DFT results

Fe<sub>3</sub>CoNi<sub>8</sub> (Pmmm, orthorhombic) by PBEsol -> cell length a 3.473 Å, b lattice parameter 3.513 Å, cell length c 10.40 Å, crystallographic density D<sub>x</sub> 9.104 g/cm³, average nearest-neighbor distance 2.450 Å
ThGa2 (I41/amd), +1.6% biaxial strain in the (001) plane by r2SCAN -> cell length a 4.336 Å, cell length c 14.49 Å, crystallographic density D<sub>x</sub> 9.057 g/cm³, average nearest-neighbor distance 2.701 Å, minimum distance from Th to its nearest neighbors 3.239 Å, distance from Th to its farthest first-shell neighbor 3.298 Å; vs experiment: unstrained ThGa2 (I41/amd): a = 4.247, c = 14.701 Å (diffraction)
WOSe (P-6m2, hexagonal), -1.5% uniaxial strain parallel to [0001] by rev-vdW-DF2 -> cell length a 3.033 Å, cell length c 11.67 Å, crystallographic density D<sub>x</sub> 9.956 g/cm³, average nearest-neighbor distance 2.313 Å, minimum distance from W to its nearest neighbors 2.118 Å, distance from W to its farthest first-shell neighbor 2.508 Å
Mg<sub>2</sub>Zn<sub>4</sub>Se<sub>3</sub>Te<sub>3</sub> (P3m1, trigonal) by PBEsol -> cell length a 4.195 Å, cell length c 20.85 Å, crystallographic density D<sub>x</sub> 4.859 g/cm³, average nearest-neighbor distance 2.529 Å
ScTaO4 (Cmc21) by PBE -> cell length a 3.751 Å, b lattice parameter 15.92 Å, cell length c 5.264 Å, crystallographic density D<sub>x</sub> 6.127 g/cm³, average nearest-neighbor distance 1.970 Å
Au<sub>3</sub>CuSn<sub>4</sub> (P-3m1, trigonal), +1.6% uniaxial strain parallel to [1-100] by PBEsol -> cell length a 4.319 Å, cell length c 10.81 Å, crystallographic density D<sub>x</sub> 10.89 g/cm³, average nearest-neighbor distance 2.720 Å, minimum distance from Cu to its nearest neighbors 2.585 Å, distance from Cu to its farthest first-shell neighbor 2.761 Å
MnB<sub>4</sub> (Immm, orthorhombic), non-spin-polarized by PBEsol -> cell length a 2.919 Å, b lattice parameter 4.603 Å, cell length c 5.344 Å, crystallographic density D<sub>x</sub> 4.541 g/cm³, average nearest-neighbor distance 1.773 Å; vs experiment: MnB4 (monoclinic): density 4.45 g/cm³ (theoretical density from lattice)
rhombohedral KNbO<sub>3</sub> (R3m, rhombohedral), initial space group R3m by PBEsol -> cell length a 5.658 Å, cell length c 6.949 Å, crystallographic density D<sub>x</sub> 4.655 g/cm³, average nearest-neighbor distance 2.070 Å, closest interatomic contact involving niobium 1.900 Å; vs experiment: KNbO3 (orthorhombic, Amm2): density 4.617 g/cm³